Compound & Symmetry & Case & observed & Method & Remark & Result \\
\hline
tetragonal BaAu$_2$O$_2$(103) surface & I4$_1$/amd & - & - & r²SCAN & may be polar & surface energy 0.73 J/m² \\
L12 LaSn$_3$ & - & - & volume 27.34 Å³/atom (diffraction) & r²SCAN & - & volume 27.7 Å³ per atom \\
tetragonal KScTe$_2$ & I4$_1$/amd & - & - & r²SCAN & - & calculated least direct gap 1.00 eV \\
monoclinic Ba$_3$AlTa$_2$NbO$_{12}$ & C2/m & ion: Cu, by: interstitial, directions: 1 & - & HSE06 (on a learned potential's structures, which DFT didn't relax again where its forces were small, with any size correction from that potential's own relaxations, and in HSE06's lattice) & - & migration barrier for interstitial Cu along the easiest path, by HSE06 3.03 eV \\
cubic Au$_3$TaSe$_4$(111) surface & P-43m & - & - & r2SCAN+rVV10 & may be polar & surface energy 0.57 J/m² \\
rhombohedral Sc$_2$GaAlO$_6$ & R3m & - & - & HSE06+D3 & - & formation energy -3.18 eV per atom \\
orthorhombic LiRa$_2$PO$_2$N$_2$ & Cmc2$_1$ & - & - & r2SCAN+rVV10 & - & calculated band gap 3.07 eV \\
BaPt4Cu & P-6m2 & (10-10) surface & - & r²SCAN & - & surface energy 1.46 J/m² \\
cubic YBe$_2$ & Fd-3m & - & - & r²SCAN & - & net magnetic moment 0.00 μB per atom \\
hexagonal LaTiClF$_6$ & P6$_3$/mmc & - & - & r²SCAN & - & electronic permittivity by r2SCAN 2.84 \\
tetragonal Be$_2$GeSiP$_4$ & I-4 & - & - & G₀W₀@r2SCAN (with r2SCAN's spin-orbit coupling added) & - & calculated least direct gap by G0W0 with spin-orbit coupling 2.12 eV; calculated excess of the least direct gap over the band gap by G0W0 with spin-orbit coupling 0.34 eV \\
triclinic Sr$_{16}$UTa$_6$TcO$_{24}$N$_8$ & P1 & - & - & r²SCAN & - & formation energy -2.69 eV per atom \\
CsSc2W6Si6N18 & C2/m & - & - & r²SCAN & - & bulk modulus 82 GPa \\
Sr2BeSb2 & Pmmn & - & - & r2SCAN+rVV10 & another defect is cheaper & energy of the cheapest swap of two unlike atoms 3.32 eV \\
L21 Ru$_2$HfSn(331) surface & - & - & - & r2SCAN+rVV10 & - & work function 4.24 eV \\
orthorhombic HfNi & Pnma & - & - & r2SCAN, from the Fermi surface & - & mean plasma frequency 3.32 eV \\
cubic Ir$_2$MnGa & Fm-3m & - & - & r²SCAN & - & net magnetic moment 0.00 μB per atom \\
trigonal Ho$_2$Rh$_{12}$As$_7$ & P-3 & - & - & r²SCAN & - & density 10.55 g/cm³; energy above competing phases 9 meV/atom; states at Fermi level 0.66 per eV per atom \\
orthorhombic MnFeOs$_3$ & Cmcm & - & - & r²SCAN & - & density 17.07 g/cm³; energy above competing phases 61 meV/atom; cohesive energy 6.43 eV/atom; states at Fermi level 0.63 per eV per atom \\
Zn4P6N12S & I-43m & - & density 3.86 g/cm³ (cubic, X-ray density from lattice parameter) & r²SCAN & - & density 3.93 g/cm³; energy above competing phases -82 meV/atom; cohesive energy 4.45 eV/atom \\
CdAl3SnAs5 & C222 & - & - & r2SCAN+rVV10 & - & volume 24.7 Å³ per atom \\
Mg12SbTe10I & Pmm2 & - & - & r2SCAN+rVV10 & - & net magnetic moment 0.00 μB per atom \\
rhombohedral Tm$_3$AlO$_6$(21-31) surface & R-3 & - & - & r²SCAN & may be polar & surface energy 1.46 J/m² \\
V5B6 & I41/amd & (116) surface & - & r²SCAN & - & surface energy 3.21 J/m² \\
monoclinic Mn$_4$GeSi & P2/m & - & - & r²SCAN & - & shear modulus 53 GPa; Young's modulus 132 GPa \\
alpha-LiMgN(110) surface & F-43m & - & - & r²SCAN & on (110), next to Li, Mg and N & energy of H2's fragments side by side in r2SCAN -2.08 eV \\
orthorhombic La$_3$BC$_2$N(201) surface & Cmcm & - & - & GGA-PBEsol & - & surface energy 0.95 J/m² \\
monoclinic Co$_3$Al$_2$O$_6$ & C2/m & - & - & r2SCAN+U & - & largest atomic moment 2.57 μB; magnetisation 0.00 T; lead of parallel spins over the best other order -6 meV per magnetic atom \\
triclinic Ag$_7$Hg$_4$AlSn$_3$TcTe$_8$Se$_8$(1-11) surface & P1 & - & - & r2SCAN+rVV10 & perhaps lowered by a distortion & surface energy 0.44 J/m² \\
rutile-type ZrO2 & P42/mnm & - & ZrO2 (monoclinic, P21/c): smallest direct gap 5.3 eV (electron energy loss spectroscopy); ZrO2 (phase not stated): band gap 5.8 eV (gate oxide) & HSE06 & - & calculated least direct gap 5.23 eV; calculated band gap with spin-orbit coupling 5.20 eV \\
Zr4N5 & I4/m & - & - & r²SCAN & - & formation energy -1.79 eV per atom \\
cubic Ag & Pm-3n & - & Ag (Fm-3m): volume 16.87 Å³/atom (diffraction) & r2SCAN+rVV10 & - & volume 17.5 Å³ per atom \\